According to r2SCAN, CrH$_4$Ti (space group No. 166) has a net magnetic moment μ of 0.0 μB/atom.

At the r2SCAN level, LiN$_3$Zn$_4$ (space group No. 156) shows a net magnetic moment μ of 0.0 μB/atom.

According to PBEsol, AcRu2In2B (space group P4/mmm) has a net magnetic moment μ of 0.0 μB/atom.

At the r²SCAN+rVV10 level, GaI$_2$Y$_2$ (space group No. 164) shows a net magnetic moment μ of 0.0 μB/atom.

At the r2SCAN level, LaPt$_2$Si (space group No. 63) shows a net magnetic moment μ of 0.0 μB/atom.

At the r2SCAN level, FeSn$_2$Zr$_6$ (space group No. 189) shows a net magnetic moment μ of 0.0 μB/atom.

According to r²SCAN+rVV10, Ba$_3$H$_4$I$_2$ (space group No. 156) has a net magnetic moment μ of 0.0 μB/atom.

According to r²SCAN+rVV10, AuCl (space group Cmme) has a net magnetic moment μ of 0.0 μB/atom.

At the r2SCAN level, MgZn5O6 (space group P31m) shows a net magnetic moment μ of 0.0 μB/atom.

At the r2SCAN level, GeO$_7$TiY$_2$ (space group No. 8) shows a net magnetic moment μ of 0.0 μB/atom.

According to r2SCAN, CGaNbTi (space group No. 186) has a net magnetic moment μ of 0.0 μB/atom.

At the r2SCAN level, In$_4$P$_6$Sr$_3$Zn$_2$ (space group No. 166) shows a net magnetic moment μ of 0.0 μB/atom.

According to PBE, Sb$_4$Sn$_3$Sr (space group No. 221) has a net magnetic moment μ of 0.0 μB/atom.

At the r2SCAN level, GaS$_3$Sc (space group No. 31) shows a net magnetic moment μ of 0.0 μB/atom.

When DySb (Fm-3m) is measured, the saturation moment per atom is 5 μB (tetragonally distorted rocksalt, field-induced ferromagnetic, single crystal, 1.8 K, magnetisation). According to r²SCAN+rVV10, DySb (space group Fm-3m) (remark: 4f moments left out) has a net magnetic moment μ of 0.0 μB/atom.

According to r2SCAN, Ga$_2$Li$_2$NiZn (space group No. 164) has a net magnetic moment μ of 0.0 μB/atom.